Calculated properties

DFT (PBE) run on WTa in Cmmm finished: speed of sound (longitudinal, polycrystalline) = 4.418 km s⁻¹, shear sound speed (polycrystalline) = 2.053 km s⁻¹, Debye temperature (elastic) = 267.4 K
PW91 run on Sn₃TiS₈ in R-3m finished: me* = 0.65 mₑ
MACE-MPA-0 (machine-learned potential) run on Cu2InAlO4 in P2/m finished: formation energy per atom = -1.68 eV atom⁻¹
DFT (PBE) run on Ti₂ZrPb₃O₉ in P4mm, +3% strain applied along the [110] axis finished: a = 3.998 angstrom, length of lattice vector c = 13.22 angstrom, crystallographic density Dx = 7.487 g cm⁻³, mean nearest-neighbour (NN) spacing = 2.048 angstrom, minimum first-shell coordination distance d_min of O = 1.749 angstrom, longest O bond length in the first coordination shell = 2.080 angstrom
WC run on FeSb in P6₃/mmc finished: net magnetization = 0.55 Bohr magnetons per atom
DFT-LDA run on Ti in Im-3m, at 5 GPa finished: volume per atom = 15.3 Å³ per atom; vs expt.: Ti (Im-3m) at ambient pressure: volume = 17.68 Å³/atom (298 K, diffraction)
r2SCAN meta-GGA run on Ga₃Y₂N₅ in Immm finished: volume per atom = 11.8 Å³ per atom
r2SCAN meta-GGA run on zinc-blende AlSb, under biaxial strain of -1.5% in the (001) plane finished: volume per atom = 28.9 Å³ per atom; vs expt.: unstrained AlSb (F-43m): volume = 28.86 Å³/atom (diffraction)
DFT (PBEsol) run on Pt₃Co₃Fe₂ in P4mm, +0.5% strain applied along the [100] axis finished: density of states N(E) averaged over approximately EF ± 0.2 eV = 0.835 states/eV per atom, degree of spin polarisation around EF = -36.26 %, largest local magnetic moment (spin contribution) = 2.902 μ_B, E_strained − E_unstrained = 0.192 meV per atom, axial stress under uniaxial loading (tensile positive) = 0.943 GPa
PET-OMAD-S (machine-learned potential) run on NbTa₄TiC₆ in Cm, -1.5% strain applied along the [010] axis finished: volume per atom = 10.7 Å³ per atom
DFT (PBEsol) run on HfSnPb₂O₆ in R3m finished: me* = 0.35 mₑ
DFT (PBE) run on V2TaNbO8 in C2/m, +1.5% uniaxial strain along [100] finished: density of states N(E) averaged over approximately EF ± 0.4 eV = 0.512 states/eV per atom, degree of spin polarisation around EF = 87.14 %, largest local magnetic moment (spin contribution) = 1.678 μ_B, E_strained − E_unstrained = 0.967 meV per atom, axial stress under uniaxial loading (tensile positive) = 2.049 GPa
vdW-DF-C09 run on CuSn₇O₈ in Cm (remark: doubtful) finished: formation energy per atom = -1.24 eV atom⁻¹
WC run on Zr₂PbSnO₆ in Pmm2 finished: calculated minimum direct energy gap = 1.836 eV
MACE-MPA-0+D3(BJ) (machine-learned potential) run on MgZn4O5 in R3m, +4.5% biaxial strain in the (0001) plane, other dimensions held finished: E_strained − E_unstrained = 43.14 meV per atom, average in-plane stress (tensile positive) = 11.37 GPa
PET-OMAD-S (machine-learned potential) run on SnMoO4F2 in Pmmm finished: lowest ω_opt(Γ) (< 0 if imaginary) = -185.8 cm⁻¹